Calculated properties

- Pd5La [P6/mmm]: r²SCAN energy of formation -0.6 eV/atom
- Zn3CdSe4 [I-42m]: HSE06 with spin-orbit coupling calculated band gap 2.0 eV; vs experimental value: Zn3CdSe4 (alloy, F-43m): band gap = 2.46 eV (film, 15 K, photoluminescence)
- AlTi2 [I4/mcm]: r²SCAN largest atomic moment 0.69 μB, magnetisation 0.00 T, size of the spin polarisation at Fermi level 0.00 %, lead of parallel spins over the best other order -18 meV per magnetic atom
- Sc12Co6Te [Im-3], (110) surface: r²SCAN (remark: on (110), C next to Co and Sc, H to Co) barrier to splitting adsorbed CH4 in r2SCAN 0.68 eV, barrier to splitting gaseous CH4 in r2SCAN 0.481 eV, transition-state energy for splitting CH4 in r2SCAN 0.48 eV
- Bi3Ga5O12 [Ia-3d], interstitial Ni: the study of a defect (r2SCAN, against HSE06's band edges) defect's formation energy in mid-gap, under the growth that favours it 3.18 eV, interstitial's formation energy in mid-gap, from its element 2.86 eV
- chalcopyrite magnesium germanium phosphide: r2SCAN+rVV10 surface energy of the lowest termination of (001) 0.898 J/m²
- Hf5C4O [I4/m]: r²SCAN density 12.86 g/cm³, energy above competing phases 7 meV/atom, cohesive energy 8.03 eV/atom, states at Fermi level 0.19 per eV per atom
- BiAg3Se4 [C2/m]: HSE06 with spin-orbit coupling calculated band gap 0.0 eV
- half-Heusler HfIrSb [F-43m], (110) surface: the study of adsorption in HSE06+D4 (starting from r2SCAN's structures) adsorption energy of O by HSE06+D4 -1.14 eV, adsorption energy of C by HSE06+D4 3.34 eV, adsorption energy of C less that of O by HSE06+D4 4.47 eV
- Ti4GaN3 (10-10) [P63/mmc]: r²SCAN (remark: on (10−10), with the saddle 0.05 eV below the gas) barrier to splitting gaseous H2 in r2SCAN 0 eV
- AlMoZr [Amm2]: r²SCAN calculated band gap 0.0 eV
- Ni3TiSi2 [C2/m]: r²SCAN net moment 0.0 μB/atom
- SrDyCuSe3 [Pnma]: r²SCAN (remark: 4f moments left out) net moment 0.0 μB/atom
- Nb7Ti (001) [I4/mmm]: r²SCAN surface energy 2.2 J/m2
- L12 Pt3In [Pm-3m], (111) surface: RPA, on RPBE's structures adsorption energy of H in the RPA -0.56 eV, adsorption energy of CO in the RPA -1.37 eV, adsorption energy of H less that of CO in the RPA 0.81 eV
- Y24Cu7TiO48 [P1]: r2SCAN+U volume 13 Å³/atom
- CuTa2Te4 [Pm]: r2SCAN+rVV10 shear modulus 36 GPa, Young's modulus 93 GPa
- niobium indium carbide MAX phase: r²SCAN shear modulus 104 GPa, Young's modulus 260 GPa
- vanadium dioxide [C2]: HSE calculated least direct gap 2.23 eV, density 4.03 g/cm³, energy above competing phases -35 meV/atom; vs experimental value: VO2 (monoclinic, P21/c): density = 4.65 g/cm³ (X-ray density)
- CdBiS2Cl [Pnma]: r2SCAN+rVV10 shear modulus 21 GPa, Young's modulus 56 GPa
- Pt2Bi3Te [P-3m1]: r2SCAN+rVV10 net moment 0.0 μB/atom
- FeHg3Ag8Ge4O16 [Imm2]: r²SCAN volume 15 Å³/atom
- Ga4Cu4Sc3 (121) [Immm]: r²SCAN work function 4.2 eV
- NiZr3O [Cmcm]: r²SCAN elongation of the equilibrium shape 1.03, flatness of the equilibrium shape 1.18, share of the equilibrium shape on its main form of face 25 %, mean surface energy of the equilibrium shape 1.803 J/m², formation energy of a 5 nm particle -1.168 eV per atom, sphericity of the equilibrium shape 0.94